Simulation summary

W3MoS2Se6 (P3m1), +2.4% uniaxial strain along [11-20], other dimensions held; GFN1-xTB (tight binding); conduction-band effective mass: 0.62 m₀
WMo3Te8 (Imm2); LDA; computed direct band gap: 0.949 eV
B1 silver(I) bromide; r²SCAN+D3(BJ); computed electronic band gap: 1.25 eV [observed: band gap 2.68 eV (0 K, indirect)]
Hf₂ZrCN₂ (I4mm); MACE-MPA-0 (machine-learned potential); elastic stiffness constant C44: 151.0 GPa; Poisson's ratio from the Hill-averaged bulk and shear moduli: 0.246; vL (polycrystal): 6.679 km s⁻¹; transverse sound velocity vt of the polycrystalline aggregate: 3.876 km s⁻¹; ΘD (elastic): 558.7 K
rock-salt LiCl (Fm-3m), +0.8% uniaxial strain along [001]; LDA (VWN); computed direct band gap: 6.186 eV [observed: unstrained LiCl (NaCl structure, Fm-3m): band gap 9.5 eV (approximate value)]
ordered Cd₀.₅Zn₀.₅S₀.₅Se₀.₅ (P3m1), (0001) plane strained biaxially by +1.2%; PBE; cell parameter a: 4.169 angstrom; lattice constant c: 6.703 angstrom; density: 4.753 g/cm3; nearest-neighbor distance averaged over all atoms: 2.452 angstrom; minimum distance from S to its nearest neighbors: 2.357 angstrom; largest S–ligand distance in the first coordination shell: 2.562 angstrom
OsSb2 (Pnnm); r2SCAN; computed direct band gap: 0.934 eV
Pb₃S₂Se (P-3m1); MACE-MPA-0 (machine-learned potential); min. optical phonon freq. at Γ (imag. as negative): 27.22 cm⁻¹
fluorite-type cobalt disilicide (Fm-3m), +3% axial strain in the [111] direction; PBE; min. optical phonon freq. at Γ (imag. as negative): 302.7 cm⁻¹
GdN (Fm-3m), -0.5% biaxial strain in the (110) plane; PET-OMat-S (machine-learned potential); cell volume per atom: 15.4 Å^3/atom [observed: unstrained GdN (Fm-3m): volume 15.62 Å³/atom (diffraction)]
Nb4AsP3 (C2), +3% uniaxial strain along [010]; BLYP (remark: doubtful); electronic DOS in a window of about ±0.2 eV centered on the Fermi energy: 0.190 states/eV per atom
hexagonal molybdenum monophosphide, under 10 GPa; PBEsol; ΔV/V0: -3.857 %
Li₂FeNi₃O₈ (R-3m); PBE (remark: doubtful); cell volume per atom: 9.5 Å^3/atom
ordered Mg₀.₅Zn₀.₅O (R3m), (0001) plane strained biaxially by +1%; PBE; E(ε) − E(0): 1.707 meV atom⁻¹; average in-plane stress (tensile positive): 2.402 GPa
AuScZn₂ (Fm-3m); PET-MAD-S 1.6 (machine-learned potential); heat of formation: -0.49 eV atom⁻¹
L21 Co₂MnSb; PBEsol; average electron speed at the Fermi level: 3.526 10⁵ m/s; max. atomic spin moment ms: 3.410 Bohr magnetons